We ran PBEsol on AuCu2InSn4 in P-3m1 and found that its near-Fermi-level density of states (DOS, window half-width ≈ 0.2 eV) is 0.436 states/eV per atom, its arithmetic mean of the Voigt and Reuss shear moduli is 22.13 GPa, its E_Hill is 60.45 GPa, its C11 is 101.9 GPa, its C12 is 63.60 GPa and its C13 is 58.86 GPa.
When the (10-10) Mo2PtC surface in P-3m1 (7.5 Å thin film) is calculated with v2-sregTM, the near-Fermi-level density of states (DOS, window half-width ≈ 0.2 eV) is 0.672 states/eV per atom.
We ran LDA on a freestanding sheet of Zr3S2Se3Te in Cm (1 ML) and found that its electron affinity is 5.35 eV.
When the (11-20) CoAgCu2 surface in R3m (6.5 Å thin film) is calculated with EAM (force field), the surface energy σ is 1.46 J/m^2.
When SrRhGa6 in P4/mmm is calculated with HSE06, the near-Fermi-level density of states (DOS, window half-width ≈ 0.4 eV) is 0.275 states/eV per atom.
We ran r2SCAN on In2MnTeO8 in Cmmm and found that its highest spin moment of any atom is 2.640 μ_B.
We ran PBEsol on the (101) Sr6Sb3O2 surface in I4/mmm (9.7 Å thin film) and found that its work function is 3.08 eV.
When the point defect Br(O) (4-fold site) in Sr2SnO4 in Cmce (on 1 of 16 sublattice sites) is calculated with HSE06, the theoretical largest energy gap near the Fermi level is 3.107 eV and the theoretical energy separation between the highest filled and lowest empty states is 0.000 eV. As measured, undoped Sr2SnO4 (Cmce) has an optical gap of 4.6 eV (roughly, at an unstated temperature, by optical absorption).
When U3PdPt2In3 in P-6 is calculated with PBEsol, the calculated density is 13.71 g/cm^3, the mean nearest-neighbor separation is 2.824 Å, the unit cell dimension a is 7.215 Å, the lattice parameter c is 4.179 Å, the average distance between Pd and its 9 nearest neighbours is 2.935 Å and the average distance between Pt and its 9 nearest neighbours is 2.880 Å.
When the point defect Nb(Sb) in Pd2SbTe3 in P-3 (on 1 of 6 sublattice sites) is calculated with r2SCAN, the unit cell dimension a is 8.180 Å, the lattice parameter c is 5.108 Å, the mean distance between the dopant and its 3 nearest neighbours is 2.663 Å and the lattice volume change on a per-atom basis is 0.190 %.
We ran HSE06 on the (001) HfB surface in Cmcm (11.2 Å thin film) and found that its work function is 3.22 eV.
When the point defect Y(La) in LaRu2AlO6 in Pmn21 (on 1 of 4 sublattice sites) is calculated with PBEsol, the near-Fermi-level density of states (DOS, window half-width ≈ 0.4 eV) is 0.614 states/eV per atom.
We ran HSE06 on RbLiPbCl6 in P312 and found that its theoretical minimum direct band gap is 3.110 eV.
When W4ReMo3Sn4 in Amm2 is calculated with SevenNet-l3i5 (machine-learned potential), the arithmetic mean of the Voigt and Reuss shear moduli is 38.21 GPa, the E_Hill is 104.0 GPa, the ω_max(Γ) of the simulation cell is 207.2 cm^-1, the E_mix (ref. WMoSn and WReSn, both I4/mmm) is 26.34 meV/atom, the νH is 0.361 and the longitudinal sound velocity vl (polycrystalline) is 3.815 km/s.
When the neutral point defect Ni(Mg) in MgRuNiGa in F-43m (32 atoms per supercell, pure elements as reference) is calculated with PBEsol (remark: doubtful), the E_f is 0.31 eV.
We ran vdW-DF2 on Sb substituting for Po in Rb2PoBr6 in Fm-3m (1 in 4) and found that its theoretical largest energy gap near the Fermi level is 1.392 eV and its theoretical energy separation between the highest filled and lowest empty states is 0.077 eV.
When the (11-20) Rb2NaMnH6 surface in P-3m1 (8.9 Å thin film) is calculated with HSE06, the electron affinity is 1.69 eV.
We ran HSE06 on Pt substituting for Ta in 1T-TaS2 in P-3m1 (1 in 9) (remark: doubtful: it includes the strain energy of another functional's geometry) and found that its substitutional energy is 2.70 eV.
We ran EAM (force field) on FeCo2Ni in R3m and found that its atomic volume is 11.2 Å^3/atom.
We ran HISS on the (010) La2WMoC3 surface in Cm (3.4 Å thin film) and found that its theoretical bandgap energy is 0.00 eV.
When the (101) Cu2SiSe4 surface in I-42m (4.7 Å thin film) is calculated with r2SCAN+SOC (remark: doubtful: it includes the strain energy of another functional's geometry), the surface energy σ is 0.31 J/m^2.
We ran SevenNet-l3i5 (machine-learned potential) on Ti4Co5Ag in P4/mmm and found that its arithmetic mean of the Voigt and Reuss shear moduli is 44.80 GPa, its E_Hill is 122.5 GPa, its C11 is 199.9 GPa, its C12 is 129.9 GPa, its C13 is 128.1 GPa and its C33 is 215.5 GPa.
When K2LiRhH6 in Fm-3m is calculated with r2SCAN, the arithmetic mean of the Voigt and Reuss shear moduli is 20.05 GPa, the E_Hill is 50.38 GPa, the C11 is 45.97 GPa, the C12 is 28.73 GPa, the C44 is 34.88 GPa and the ω_max(Γ) of the simulation cell is 1798 cm^-1.
We ran r2SCAN on Bi substituting for Sn (8-fold site) in Hf5Sn4 in P63/mcm (1 in 16) and found that its substitutional energy is 0.67 eV.